r²SCAN run on orthorhombic B19 titanium nickelide finished: V/N = 13.3 A^3/atom [observed: TiNi (P21/m): volume = 13.70 Å³/atom (diffraction)]
PBEsol run on antiperovskite Mg3NSb, at p = 15 GPa finished: V/N = 14.3 A^3/atom
r²SCAN run on NaLi2Ta3O6 [Cm] finished: heat of formation = -2.49 eV/atom
PBEsol run on wurtzite beryllium monoxide, (11-20)-plane biaxial strain: -1.5% finished: V/N = 6.7 A^3/atom [observed: unstrained BeO (P63mc): volume = 6.90 Å³/atom (diffraction)]
r²SCAN+D3(BJ) run on trigonal magnesium orthogermanate [No. 164] finished: electron effective mass = 0.40 mₑ
PET-MAD-S 1.6 (machine-learned potential) run on rhombohedral strontium orthovanadate [No. 166] finished: V/N = 14.0 A^3/atom [observed: volume = 14.10 Å³/atom (diffraction)]
HSE06 run on CaMgYZn [P4mm] finished: average vF = 3.974 10⁵ m/s
PET-MAD-S 1.6 (machine-learned potential) run on tetragonal rubidium zinc hydride Rb2ZnH4 [No. 139] finished: GH = 13.72 GPa, Hill Young's modulus EH = 33.35 GPa, elastic stiffness constant C11 = 36.89 GPa, elastic stiffness constant C12 = 11.48 GPa, elastic stiffness constant C13 = 11.09 GPa, elastic stiffness constant C33 = 34.98 GPa
SCAN+rVV10 run on monoclinic barium oxide BaO4 [No. 10] finished: V/N = 15.0 A^3/atom
TM run on rhombohedral KInC2O6 [No. 148], (0001)-plane biaxial strain: +1.6% finished: computed minimum direct band gap = 4.165 eV
r²SCAN run on TiMn2Ga [Fm-3m], +1.2% biaxial strain in the (001) plane (remark: doubtful) finished: density of states within about 0.2 eV of the Fermi energy = 0.709 states/eV per atom, average vF = 4.143 10⁵ m/s, degree of spin polarisation around EF = -28.30 %, maximum local spin moment = 3.305 μB, E_strained − E_unstrained = 1.637 meV/atom, average of the two in-plane principal stresses (tension taken as positive) = 1.495 GPa
PBEsol run on trigonal B3GaP4 [No. 156] finished: bulk modulus B = 133 GPa
PET-MAD-S 1.6 (machine-learned potential) run on Pt4SeS3 [I-42m] finished: V/N = 19.4 A^3/atom
PET-MAD-S 1.6+D3(BJ) (machine-learned potential) run on rhombohedral ordered Ga0.8Al0.2P [No. 160] finished: lowest q = 0 optical phonon frequency ν_opt (minus sign if imaginary) = 56.42 cm^-1, average κL at 300 K = 56.20 W/m-K, basal-plane (⊥ c) lattice thermal conductivity at T = 300 K = 64.20 W/m-K, κl,avg (300 K, no isotope scattering) = 58.77 W/m-K
PET-MAD-S 1.6 (machine-learned potential) run on monoclinic gallium sesquioxide, under uniaxial strain of -0.8% in the [100] direction finished: V/N = 10.5 A^3/atom [observed: unstrained Ga2O3 (C2/m): volume = 10.44 Å³/atom (273 K, diffraction)]
PBEsol run on monoclinic actinium indium selenide AcInSe2 [No. 11], keeping the AcInTe2 lattice (remark: without LO-TO splitting) finished: highest phonon wavenumber at q = 0 (without LO–TO splitting) = 152 cm^-1
PBEsol run on Ba2ScAsS3O3 [Fmm2] finished: V/N = 18.6 A^3/atom
PBEsol run on hexagonal vanadium molybdenum nitride VMo3N4 [No. 187] (remark: without LO-TO splitting) finished: highest phonon wavenumber at q = 0 (without LO–TO splitting) = 651 cm^-1
PBEsol run on NbWCuAl3 [R3m] finished: lowest q = 0 optical phonon frequency ν_opt (minus sign if imaginary) = 120.9 cm^-1
HSE06 run on monoclinic barium calcium tungsten oxide [No. 12], under uniaxial strain of +1% in the [001] direction finished: computed minimum direct band gap = 4.354 eV [observed: unstrained Ba2CaWO6 (I4/m): optical gap = 3.6 eV (at room temperature, from the onset of optical absorption)]
PET-OMAD-S (machine-learned potential) run on V2Al [I4/mmm] finished: elastic stiffness constant C44 = 83.76 GPa, Poisson's ratio νH in the Hill approximation = 0.314, polycrystalline longitudinal sound velocity = 6.610 km s⁻¹, transverse sound velocity vt of the polycrystalline aggregate = 3.443 km s⁻¹, θD from the mean sound velocity = 477.5 K
PBEsol run on tetragonal intermetallic BaYZn [No. 123] finished: bulk resistivity × MFP, basal plane = 14.90 10⁻¹⁶ Ω m², ρλ along the c-axis = 35.46 10⁻¹⁶ Ω m², Poisson's ratio νH in the Hill approximation = 0.234, polycrystalline longitudinal sound velocity = 3.269 km s⁻¹, transverse sound velocity vt of the polycrystalline aggregate = 1.927 km s⁻¹, θD from the mean sound velocity = 201.9 K
PBEsol run on monoclinic Cs2RbTlPd2S4 [No. 8] (remark: doubtful) finished: static relative permittivity = 15.0
r²SCAN run on tetragonal ordered Cs0.25K0.75H [No. 139], at p = 4.5 GPa finished: V/N = 20.3 A^3/atom